When HgTe (F-43m) is measured, the band gap is 0.0 eV (300 K).
Task: estimate the HISS result for coloradoite (HgTe).
Answer: calculated band gap 0.23 eV

Task: estimate the HSE result for half-Heusler TiPtSn.
Answer: calculated band gap 1.32 eV

Task: estimate the mBEEF result for RuCoNi₂Si₈ in P4/mmm, #123.
Answer: calculated band gap 0.00 eV

Q: What does HSE give for Ru₂Pt in P6̄2m, #189 (on the lattice of Ru2Ni)?
A: The calculated band gap is 0.00 eV.

Q: What does LDA give for AsCl₂Br in P1, #1 (at 4 GPa)?
A: The calculated band gap is 1.11 eV.

Task: estimate the GLLB-SC result for Cs₂Cu₂Cl₂IBr in Amm2, #38 (+3% uniaxial strain along [001]).
Answer: calculated band gap 3.82 eV

Experimentally, unstrained GaTaO4 (P2/c) has a band gap of 4.61 eV (powder, diffuse reflectance).
Task: estimate the DD-RSH-CAM result for GaTaO₄ in Cmmm, #65 (+3% uniaxial strain along [010], other dimensions held).
Answer: calculated band gap 4.66 eV

Q: What does GGA-PBEsol give for RbNa₂H₃ in Immm, #71 (+1.5% uniaxial strain along [001])?
A: The calculated band gap is 2.93 eV.

Q: What does HSE give for Cd5HgSe4Te2 in P3m1 (+4.5% uniaxial strain along [11-20], other dimensions held)?
A: The calculated band gap is 0.45 eV.

Q: What does HSE give for ZrTaPd₁₀ in C2/m, #12?
A: The calculated band gap is 0.00 eV.

Q: What does r²SCAN give for Mg₂YPd₂ in I4/mmm, #139?
A: The calculated band gap is 0.00 eV.

Q: What does HSE12s give for Co₄Ga₃Ge in P4/mmm, #123?
A: The calculated band gap is 0.00 eV.